Simulation summary

## Ti4Ni3Pd9 [Amm2]
DFT-r2SCAN results
bulk modulus B_0: 200 GPa

## Eu2Co17 [#166]
DFT-r2SCAN results
V/N: 13 Å³/atom

## SiO2 [P-1]
r²SCAN+rVV10 results
bulk modulus B_0: 18 GPa
measured: SiO2 (amorphous, fused silica): bulk modulus = 36.9 GPa (Corning 7940)

## UO2(SeO3) [#15]
r²SCAN+D4 results
V/N: 17 Å³/atom
measured: UO2(SeO3) (P21/m): volume = 15.22 Å³/atom (diffraction)

## SrNd2Co2ThO8 [#123]
DFT-HSE06 results
remark: 4f levels left out
theoretical minimum direct energy gap: 3.19 eV

## KTaSe3 [#62]
DFT-r2SCAN results
clamped-ion permittivity ε_∞ computed with the r2SCAN functional: 9.43

## Ba3CaO8 [#12]
a learned potential, on a structure that the potential relaxed and DFT didn't results
MLIP-relaxed volume (no DFT relaxation): 15.14 Å³/atom
energy of formation ΔE_f from a machine-learned interatomic potential at the geometry optimized with that potential rather than DFT: -2.176 eV per atom
machine-learned force field energy above the hull of competing phases (MLFF-optimised geometry, not optimised by DFT): 47 meV atom⁻¹

## ZnNiP2S6 [#10]
r²SCAN+rVV10 results
net spin moment: 0.0 Bohr magnetons per atom

## half-Heusler ScPdSb [#216]
DFT-r2SCAN results
V/N: 21 Å³/atom

## Tl2ScSbSe4(0001) surface [#166]
r²SCAN+rVV10 results
remark: may be polar
surface energy γ: 0.6 J m⁻²

## MoSe2 [#157]
r²SCAN+rVV10 results
net spin moment: 0.0 Bohr magnetons per atom

## CsMgCl3 [P63/mmc]
r²SCAN+rVV10 results
ΔE_f: -2.3 eV per atom

## Cu3In(BO3)2 [#148]
DFT-r2SCAN results
ΔE_f: -1.5 eV per atom

## Li26YAu27 [#221]
DFT-r2SCAN results
modulus of rigidity: 15 GPa
elastic modulus: 41 GPa

## VCu [#129]
DFT-r2SCAN results
V/N: 13 Å³/atom

## AlGe14P [#6]
DFT-r2SCAN results
V/N: 23 Å³/atom

## Hf2Ir2SnTe [#115]
r²SCAN+rVV10 results
ρ: 13.19 g/cm^3
formation energy with respect to competing phases: 10 meV atom⁻¹
cohesive energy of the solid: 6.66 eV per atom

## W2AlGeSi2 [#99]
DFT-r2SCAN results
net spin moment: 0.0 Bohr magnetons per atom

## NaSbTe2(01-11) surface [#164]
r²SCAN+rVV10 results
surface energy γ: 0.4 J m⁻²

## CuInHfS4 [#91]
r²SCAN+rVV10 results
modulus of rigidity: 35 GPa
elastic modulus: 92 GPa

## BSe(0001) surface [#166]
r²SCAN+rVV10 results
surface energy γ: 0.1 J m⁻²

## Cs6TlPb5Br18(014) surface [#2]
r²SCAN+rVV10 results
surface energy γ: 0.2 J m⁻²

## CuAl2-type FeSn2
DFT-r2SCAN results
ρ: 8.42 g/cm^3
formation energy with respect to competing phases: 127 meV atom⁻¹
cohesive energy of the solid: 3.57 eV per atom
density of states at the Fermi level: 0.19 per eV per atom

## Mn2Co2NiRhSn2 [#115]
DFT-r2SCAN results
ρ: 9.28 g/cm^3
formation energy with respect to competing phases: -1 meV atom⁻¹
cohesive energy of the solid: 4.36 eV per atom
density of states at the Fermi level: 0.20 per eV per atom